Calculated properties

Crystal; Symmetry; Case; Theory; Result; experiment
SrAl2Si2; P-3m1; -; rSCAN; theoretical Eg 0.0 eV; -
beryllium carbide; Fm-3m, no. 225; uniaxially strained by +1.5% along [110]; GW (G0W0 from PBE); theoretical minimum vertical band gap 5.080 eV; -
GeHfO₄; P-6m2, no. 187; -; r²SCAN+rVV10; volume 25 Å^3/atom; GeHfO4 (I41/a): volume 10.34 Å³/atom (diffraction)
WSr₂TeO₈; I-4, no. 82; -; SevenNet-0 (machine-learned potential); volume 15 Å^3/atom; -